formula; space group; case; theory; remark; calculated minimum direct energy gap [eV]; observed
Ge4Se3Te; Pm; -1% biaxial strain in the (001) plane; r2SCAN+rVV10; -; 0.934; -
Li₃As (trilithium arsenide); P6₃/mmc, No. 194; in the unit cell of Li₃Sb; GGA-PBEsol; -; 1.012; -
GaP; F-43m; on the lattice of GaAs; GGA-PBEsol; -; 0.838; unstrained GaP (F-43m): smallest direct gap 2.89 eV
VReS₄; -; nanosheet, -1% in-plane biaxial strain; HSE; -; 1.984; -
monoclinic copper germanium sulphide; -; -; HSE; -; 0.947; band gap 1.59 eV (exciton photoluminescence)
ordered Al₀.₈Ga₀.₂P₀.₈Sb₀.₂; Cm, No. 8; -; mBJ; -; 1.311; -
K2O6BrCl; R3m; +1.2% uniaxial strain along [1-100]; HSEsol; -; 5.832; -
2H-tungsten(IV) selenide; -; (0001)-plane biaxial strain: -4.5%; HSE03; -; 1.821; unstrained WSe2 (P63/mmc): smallest direct gap 1.62 eV (300 K, piezoreflectance)
HfZr4O10; R-3m; at 20 GPa; r2SCAN+D3(BJ)-ATM; -; 4.489; -
3R-gallium monoselenide; -; -; HSEsol; doubtful: the step to a band edge, which was taken from another method's bands, may not hold here; 1.446; band gap 2.0 eV
Pb2ZrTiO6; I4mm; -; SCAN; -; 3.057; -
ordered GaAs₀.₈Sb₀.₂; Cm, No. 8; under uniaxial strain of +1.5% in the [010] direction; PBE+D3; -; 0.270; -